Simulation summary

We ran PBE+U on Gd₄Ir₉Si₅ (R-3m) and found that its maximum site-projected spin moment is 6.900 μB. When AgFeS2O8 (C2/m) is calculated with PBE, the maximum site-projected spin moment is 3.982 μB. When Mn4VO8 (C2/m) is calculated with r2SCAN, the maximum site-projected spin moment is 4.450 μB. We ran PBE on NiAs₂O₆ (P-31m) and found that its maximum site-projected spin moment is 1.635 μB. In experiments on it, the ordered moment is 2.11 μB (for Ni, neutron powder diffraction). When Li4MnCo3O8 (R-3m) (-1% biaxial strain in the (0001) plane) is calculated with HSE06, the maximum site-projected spin moment is 1.940 μB. When Mn₁₁ZnO₁₆ (C2) is calculated with PBE+U, the maximum site-projected spin moment is 4.560 μB. When ScNi₆Si₆ (P6/mmm) is calculated with PBE, the maximum site-projected spin moment is 0.000 μB. We ran r2SCAN on Rb₂SrCo₂F₈ (R-3m) and found that its maximum site-projected spin moment is 2.700 μB. When MnNiF₄ (Cmmm) is calculated with r2SCAN, the maximum site-projected spin moment is 4.149 μB. When BaCoF₄ (Cmc2₁) (-0.5% isotropic strain within the (001) plane) is calculated with r2SCAN, the maximum site-projected spin moment is 2.766 μB, the strain energy E_s is 0.338 meV per atom and the mean biaxial stress (tension positive) is -0.469 GPa. In the lab, unstrained BaCoF4 (Cmc21) shows an ordered moment of 3.4 μB (for Co, 4.7 K). We ran PBE on NaFeO2 (C2/m) (-0.5% biaxial strain in the (100) plane) and found that its maximum site-projected spin moment is 3.790 μB, its strain energy E_s is 0.438 meV per atom and its mean biaxial stress (tension positive) is -1.057 GPa. When unstrained NaFeO2 (β, Pna21) is measured, the ordered moment is 4.2 μB (for Fe, 290 K). When HfNbTi2O8 (Cmm2) (at 5 GPa) is calculated with optB88-vdW, the maximum site-projected spin moment is 0.255 μB. When Pb5Ti3Mn2O15 (Pmm2) is calculated with PBE+U, the maximum site-projected spin moment is 3.240 μB. When LiMoP₂O₈ (P2₁/c) is calculated with WC, the maximum site-projected spin moment is 0.799 μB. When HfVO4 (Cmmm) (+1.5% uniaxial strain along [001]) is calculated with r2SCAN, the maximum site-projected spin moment is 1.020 μB. We ran PBE on CaCo₂B₂ (Fddd) and found that its maximum site-projected spin moment is 0.000 μB. We ran PBEsol on lithium iridate (C2/m) and found that its maximum site-projected spin moment is 0.541 μB. Measurements on Li2IrO3 (Fddd) find an ordered moment of 0.47 μB (for Ir, for a moment that rotates on an ellipse, at 5.6 K, by neutron diffraction, on a powder). We ran PBEsol on Ba₂VNbO₆ (P4/mmm) (-0.75% [001] uniaxial strain) (remark: doubtful) and found that its maximum site-projected spin moment is 1.338 μB. We ran HSE06 on LiMg6MnO8 (P4/mmm) and found that its maximum site-projected spin moment is 3.344 μB. When manganese thiophosphate (C2/m) (+1.5% [010] uniaxial strain) is calculated with r²SCAN+rVV10, the maximum site-projected spin moment is 4.382 μB, the strain energy E_s is 1.367 meV per atom and the uniaxial stress (+ tensile, − compressive) is 1.452 GPa. In the lab, unstrained MnPS3 (monoclinic layered, antiferromagnetic, C2/m) shows an ordered moment of 4.43 μB (for Mn, neutron powder diffraction). We ran PBE+U on Cs2Rb4Co2O5 (P42/mnm) and found that its maximum site-projected spin moment is 2.520 μB. We ran PW91 on TiBiSc₂O₆ (R32) and found that its maximum site-projected spin moment is 0.340 μB. We ran LDA on Ni₉GaAl₂ (P4/mmm) (+1% [100] uniaxial strain) and found that its maximum site-projected spin moment is 0.116 μB, its strain energy E_s is 0.450 meV per atom and its uniaxial stress (+ tensile, − compressive) is 1.383 GPa. When H2FeO2 (P-3m1) is calculated with HSE06, the maximum site-projected spin moment is 3.533 μB. When H2FeO2 (P-3m1) is measured, the ordered moment is 3.5 μB (for Fe, 10 K, neutron powder diffraction).